monoclinic CaTiF5 in C2/c by PBEsol => V/N 15 Å^3/atom [expt.: volume 14.94 Å³/atom (293 K, diffraction)]
hexagonal Sc3RuGa2Zn3 in P-62m by PET-OMat-S (machine-learned potential) => V/N 18 Å^3/atom
trigonal SrMgAg2In2 in P-3m1, -0.5% (0001) biaxial strain by r2SCAN => V/N 25 Å^3/atom
orthorhombic Zr2PdSi2 in Immm, +1% uniaxial strain parallel to [010] by PET-MAD-S 1.6 (machine-learned potential) => V/N 17 Å^3/atom
GaN in P42/mnm by PBEsol => V/N 12 Å^3/atom [expt.: GaN (P63mc): volume 11.52 Å³/atom (diffraction)]
tetragonal LaLuAl2O6 in P4/mmm by r2SCAN => V/N 10 Å^3/atom
orthorhombic V3PbC in Cmcm, under 16 GPa by PBEsol => V/N 13 Å^3/atom
trigonal Mg3Hg3Se2Te4 in P3m1 by MACE-MPA-0 (machine-learned potential) => V/N 33 Å^3/atom